DFT results

HSE12 gives AsBiLu2O8 in No. 5 (+2.4% isotropic strain within the (001) plane) (remark: doubtful: the cells may differ in a second way, such as a distortion that only some of them made, so their differences needn't come from the stated change) a theoretical band gap of 3.52 eV.
DFT-HSE06 predicts that CdIrNiZr in No. 216 has a theoretical band gap of 0.00 eV.
DFT-r2SCAN predicts that CaSeTe3Zn3 in No. 160 (-0.8% isotropic strain within the (0001) plane) has a theoretical band gap of 1.83 eV.
HISS predicts that ordered Ta1.5Nb1.5Ru in No. 107 has a theoretical band gap of 0.00 eV.
DFT (LDA) gives ordered Ba0.5Ca0.5AuZn in No. 164 a theoretical band gap of 0.00 eV.
DFT-HSE06 predicts that AsCuGa2Te2 in No. 119 has a theoretical band gap of 0.93 eV.
DFT-HSE06 predicts that ordered YTiSi0.5Ge0.5 in No. 74 has a theoretical band gap of 0.00 eV.
MGGAC gives SiGe in P-4m2 (+1% uniaxial strain along [100]) a theoretical band gap of 0.98 eV. As measured, Si0.5Ge0.5 (alloy, amorphous) has an optical gap of 1.43 eV (film, hydrogenated a-Si,Ge:H, about 50 at.% Ge, magnetron sputtered, Tauc plot).
MS2 gives wurtzite InN (+5.4% [1-100]/[11-20] shear strain) a theoretical band gap of 0.00 eV. Measurements on unstrained InN (wurtzite, P63mc) find a band gap of 0.7 eV (298 K, approximate).
HSE06+D3(BJ) predicts that AlGa3Se4F4 in P3m1 has a theoretical band gap of 3.84 eV.
DFT-r2SCAN predicts that ordered Sc0.5In0.25Ga0.25N in No. 38 has a theoretical band gap of 1.88 eV.
TASK gives RbLuO2 in P63/mmc a theoretical band gap of 5.37 eV.
HSE12s predicts that MoN in No. 194 (under uniaxial strain of +1% in the [0001] direction) has a theoretical band gap of 0.00 eV. When unstrained MoN (phase not stated) is measured, the band gap is 0 eV (a metal, no gap).
r²SCAN+D3(BJ) gives BrCl3Cs2I2Sn in No. 42 (+3% isotropic strain within the (100) plane) a theoretical band gap of 1.38 eV.
DFT-HSE06 predicts that Ga2O4Zn in No. 74 has a theoretical band gap of 3.37 eV.
DFT-HSE06 predicts that Sc3CoAu2 in P4/mmm (on the lattice of Sc3CoPd2) has a theoretical band gap of 0.00 eV.
DFT-PBEsol predicts that LuZr2N3 in P-3m1 has a theoretical band gap of 0.00 eV.
DFT-HSE06 predicts that F6Na2Zr in No. 189 has a theoretical band gap of 9.02 eV.
PBE0 predicts that InNa2S3ScSe in No. 6 has a theoretical band gap of 2.72 eV.
DFT-HSE06 predicts that Be2Mg2STe3 in P-4m2 has a theoretical band gap of 2.69 eV.
HSE12 gives FeHf4Ni in No. 123 a theoretical band gap of 0.00 eV.
DFT-r2SCAN predicts that YCuMnGe2 in I-4m2 (-1.5% uniaxial strain along [110]) has a theoretical band gap of 0.00 eV.
DFT-HSE06 gives CaAuLiGe2 in I-4m2 a theoretical band gap of 0.00 eV.
DFT-HSE06 predicts that Ruddlesden-Popper Sr2TiO4 in I4/mmm has a theoretical band gap of 3.49 eV. Experiment gives it a band gap of 3.52 eV (powder, 295 K, diffuse reflectance).
DFT-r2SCAN gives Al2B3N5 in No. 160 (under 10 GPa) a theoretical band gap of 3.29 eV.
DFT-HSE06 gives CuIrS2 in R-3m a theoretical band gap of 2.05 eV.
TPSSh predicts that Ca4BiS2I in I4/mmm has a theoretical band gap of 1.65 eV.
r²SCANh gives CaINSr in No. 186 a theoretical band gap of 3.18 eV.
rSCAN predicts that beta-Br2Sr in No. 225 has a theoretical band gap of 4.61 eV.
SCAN+rVV10 gives Heusler Co2MnSb in No. 225 (under 6 GPa) a theoretical band gap of 0.00 eV.
DFT-PBEsol predicts that AuBTi in No. 63 has a theoretical band gap of 0.00 eV.
B3PW91 gives AsCa2NaO in No. 123 a theoretical band gap of 2.15 eV.